Calculated properties

With MS-B86bl, we obtain for V2WMo2 (R-3m) a calculated energy gap of 0.0 eV. Calculations on the (1 1 0) facet of L21 GdCu2In (t_film = 9.3 Å) with PBEsol+SOC yield a magnetic moment per atom of 1.8 μB/atom. With LAK, we obtain for PdSi2 (Pnnm) (remark: doubtful: the k-mesh, or the interpolation on it, may be too coarse) a density of states N(E) averaged over approximately E_F ± 0.4 eV of 0.302 states/eV per atom. With GGA-PBEsol, we obtain for a (100)-oriented film of Cr5Mn (roughly 13 Å in thickness, a {100} face of the cubic parent, outermost chromium substituted with iron) (remark: doubtful) a ⟨d_NN⟩ of 2.400 Å, a vertical height h between the lowest and highest atoms of 11.05 Å and a distance from a substituted site to the nearest host atom in the film of 2.373 Å. Calculations on the (1 0 0) facet of BaGa2Ge2 (I4/mmm) (t_film = 17.8 Å) with r2SCAN+D3(BJ)-ATM yield a density of states N(E) averaged over approximately E_F ± 0.2 eV of 0.351 states/eV per atom. Calculations on Cd substituting for In in InGaZnO4 (R3m) (1 in 4) with optPBE-vdW yield a calculated largest energy gap near the Fermi level of 1.396 eV and a calculated HOMO-LUMO gap of 0.000 eV. When undoped InGaZnO4 (R-3m) is measured, the band gap is 3.27 eV (powder, optical gap). With GGA-PBEsol, we obtain for the (110) surface of Rb3TaSe2Po2 (Fmm2) (8.5 Å film) an IP of 4.8 eV. With PET-OMat-S (machine-learned potential), we obtain for SrIr2Si2 (I4/mmm) a formation energy from the elements of -0.9 eV per atom.